First-principles data

Ni5GaBi (space group P4/mmm) / rVV10 / D(E) averaged from about 0.4 eV below to about 0.4 eV above EF 0.741 states/eV per atom
(11-20) CaHg2 surface (space group P6/mmm), 12.2 Å film / PBEsol / WF 3.93 eV
orthorhombic Ba2SiO4, Cr_Si center, 1 in 4 / r2SCAN / substitution energy 3.42 eV
C54 RuAl2, Li_Al center, 1 in 16 / HSE06 / theoretical largest spacing between adjacent energy levels near the Fermi level 0.286 eV / theoretical gap between the highest occupied and lowest unoccupied levels 0.000 eV; vs experiment: undoped RuAl2 (Fddd): band gap = 0.3 eV (polycrystal, 95% dense, Arrhenius fit of resistivity above 500 K)
(010) Li3AlGa2O6 surface (space group Cm), 13.8 Å film / HSE06 / average nearest-neighbour interatomic distance 1.783 Å / separation of the film's two opposite outermost atomic planes 12.88 Å / shortest interatomic distance 1.679 Å
YRhBi2 (space group C2/m) / PET-OMat-S (machine-learned potential) (remark: without LO-TO splitting) / highest Γ-point phonon frequency 147 1/cm
InAl2NAs2 (space group Cm) / LDA / D(E) averaged from about 0.2 eV below to about 0.2 eV above EF 0.073 states/eV per atom
Mg2Zn3Se4Te (space group R3m), (11-20) surface, 6.2 Å film / HSE06 / EA 3.25 eV
Sc2Te3 (space group R-3) / r2SCAN / electron effective mass m* 0.94 m_0
(110) Sr2CaAu surface (space group Pnma), 9.4 Å film / N12-SX / theoretical band gap 0.00 eV
Cs2PdTe2 (space group Pbam) / HSE06 / formation energy per atom -0.99 eV per atom
Mg3Ag3Zn2 (space group P-1), Pd substituting for Ag (8-fold site), 1 in 12 / PBEsol / unit-cell parameter a 3.521 Å / lattice constant b 4.333 Å / lattice parameter c 9.173 Å / doped-site bond distance d_avg, averaged over the 8 nearest neighbours 2.760 Å / lattice volume change on a per-atom basis -0.805 %
Ba2Pt3Ga (space group Pmm2), Ge_Ga center, 1 in 4 / PET-OMat-S (machine-learned potential) / substitution energy 0.01 eV
Ba5Se2S2Te (space group Cm) / HSE06 / mixing energy relative to Ba5Se4Te and Ba5S4Te in the I4/m structure 3.281 meV atom⁻¹
Hf2NbAg (space group P4/mmm), (110) surface, 7.1 Å film / HISS (remark: doubtful) / D(E) averaged from about 0.2 eV below to about 0.2 eV above EF 1.013 states/eV per atom
Cu2HgSnSeTe3 (space group Cm), S_Se center, 1 in 4 / HSEsol / D(E) averaged from about 0.4 eV below to about 0.4 eV above EF 0.043 states/eV per atom